C2H8NNaO6P2 (P-1): theory against experiment

Volume. Calculations give 9.26 Å³/atom with r2SCAN+rVV10. Measurements give 9.62 Å³/atom (298 K, diffraction).